DFT results

Q: What does r2SCAN meta-GGA give for ilmenite cadmium titanate?
A: The ΔHf is -2.55 eV per atom.
As measured, CdTiO3 (R-3) has a formation enthalpy of -2.551 eV/atom (298 K, Barin's thermochemical tables).

Task: estimate the r2SCAN meta-GGA result for ScCuBeP2 (P3m1).
Answer: net spin moment 0.00 μB/atom

Task: estimate the a calculation of effective masses (r²SCAN on HSE06+D3's structure, without spin-orbit coupling) result for ZrGeTe₄ (Cmc2₁).
Answer: minimum eigenvalue of the hole effective-mass tensor 0.32 m0, hole effective mass in the heaviest direction 0.82 m0, vertical energy spacing from the valence band edge to the next band below 0.25 eV, minimum energy separation to the next conduction band for states near the CBM 0.00 eV and minimum energy spacing between the highest and second-highest valence bands near the band edge 0.14 eV

Q: What does r2SCAN meta-GGA give for hexagonal lithium peroxide (P6₃/mmc)?
A: The ΔHf is -1.53 eV per atom.
As measured, it has a formation enthalpy of -636 kJ/mol (hexagonal).

Task: estimate the r²SCAN+rVV10 result for TiLi₂Br₆ (P-31m).
Answer: ΔHf -1.51 eV per atom

Q: What does r²SCAN+rVV10 give for In2SCl3 (R-3m)?
A: The DOS effective mass of electrons mde is 0.43 m0, the lightest principal electron mass is 0.39 m0, the largest principal value of the conduction-band effective mass tensor is 0.58 m0, the CB to CB+1 separation ΔE at the CBM k-point is 0.46 eV, the density of states effective mass of holes mdh is 8.19 m0 and the minimum eigenvalue of the hole effective-mass tensor is 1.62 m0.

Q: What does r2SCAN meta-GGA give for Nb₂MgBi₄O₁₂ (I4/mmm)?
A: The mass density is 8.34 g/cc and the energy of cohesion is 5.03 eV per atom.

Task: estimate the HSE06 hybrid DFT result for Cd₂LiSbI₂ (I-4m2).
Answer: theoretical band-gap energy 1.75 eV

Task: estimate the a fit to the RPA's screening (on r²SCAN's bands) result for wurtzite ZnTe (P63mc).
Answer: inverse screening length 1.18 Å⁻¹

Task: estimate the r2SCAN meta-GGA result for PtPdNa₂H₆ (Fm-3m).
Answer: average volume per atom 9.3 A^3/atom

Q: What does r²SCAN+rVV10 give for MgRb₂SiSe₄ (Fddd)?
A: The average volume per atom is 31.0 A^3/atom.

Task: estimate the an optimally tuned hybrid (PBE-based, with a spin-orbit correction) result for Ba₂SeCl₂ (P-3m1).
Answer: theoretical Eg,dir − Eg,fund (OT hybrid functional) 0.13 eV

Task: estimate the r²SCAN+rVV10 result for ZrSe₂Cl₂ (C2/m).
Answer: net spin moment 0.00 μB/atom

Q: What does vdW-DF-cx give for LiSbTeO₆ (P312)?
A: The mass density is 5.27 g/cc and the signed distance to the hull of all other phases (positive above) is -15 meV atom⁻¹.

Task: estimate the a learned potential, at 300 K with vibrations, on a structure that the potential relaxed and DFT didn't result for hexagonal Laves phase Ir₂Mg.
Answer: vibrationally corrected equilibrium volume at room temperature (machine learning interatomic potential) 16.13 A^3/atom
In experiments on it, the volume is 16.17 Å³/atom (diffraction).

Task: estimate the r²SCAN+rVV10 result for 2H-MoSe2 (P63/mmc).
Answer: εs 13.1
As measured, it has a static permittivity of 20 (in the basal plane).

Task: estimate the r2SCAN meta-GGA result for SnLu₂Te₄ (Fd-3m).
Answer: clamped-ion dielectric permittivity ε(∞) 11.62

Task: estimate the r²SCAN+D4 result for HfAsNBr₂ (P2₁/m).
Answer: theoretical band-gap energy 0.97 eV

Q: What does r²SCAN+rVV10 give for MoO₃ (molybdenum trioxide) (P2₁)?
A: The average volume per atom is 13.6 A^3/atom.
In experiments on MoO3 (Pnma), the volume is 12.69 Å³/atom (diffraction).

Q: What does r2SCAN meta-GGA give for Al₄NiLa (Cmcm)?
A: The intrinsic resistivity at 300 K is 24.4 μΩ·cm.

Task: estimate the r2SCAN meta-GGA result for CaZn2AsP (P3m1).
Answer: r2SCAN high-frequency relative permittivity 10.20

Q: What does r²SCAN+U give for MnNa₂TeO₆ (R3)?
A: The average volume per atom is 12.0 A^3/atom.

Q: What does HSE06 hybrid DFT give for cubic strontium zirconate?
A: The theoretical lowest direct bandgap is 5.27 eV.

Q: What does r2SCAN meta-GGA give for LiSiAsSe (P3m1)?
A: The average volume per atom is 21.9 A^3/atom.

Q: What does r2SCAN meta-GGA give for ThSiP₄ (P2₁)?
A: The mass density is 5.28 g/cc, the energy of cohesion is 4.65 eV per atom and the total DOS at the Fermi energy is 0.019 per eV per atom.

Task: estimate the r²SCAN+rVV10 result for Hg(OH)F (mercury(II) hydroxide fluoride) (R3m).
Answer: ΔHf -1.10 eV per atom

Task: estimate the G0W0 with spin-orbit coupling result for CaHgCl4 (I41/a).
Answer: theoretical band-gap energy 4.95 eV

Q: What does r2SCAN meta-GGA give for Hf₃SiN (Cmcm)?
A: The ΔHf is -1.25 eV per atom.

Task: estimate the r²SCAN+rVV10 result for Ba5Re3O15Br (P63cm).
Answer: ΔHf -2.61 eV per atom

Task: estimate the DFT (PBEsol) result for K₂GeO₃ (potassium metagermanate) (Cmc2₁).
Answer: average volume per atom 18.0 A^3/atom

Q: What does r²SCAN, at 0 K, by one route give for Na₃YF₆ (sodium hexafluoroyttrate) (P-1)?
A: The spontaneous polarisation is 0.0 μC cm⁻².

Q: What does r²SCAN+rVV10 give for NiGeSe (P21/c)?
A: The average volume per atom is 16.5 A^3/atom.